Computed values

Pt2Ag (Cmcm) was studied in SevenNet-0 (machine-learned potential), where its cell volume per atom equals 16.4 Å³/atom.
tetragonal SmSF (P4/nmm) was studied in PBEsol, where its cell volume per atom equals 16.9 Å³/atom. Experimentally, it has a volume of 17.18 Å³/atom (diffraction).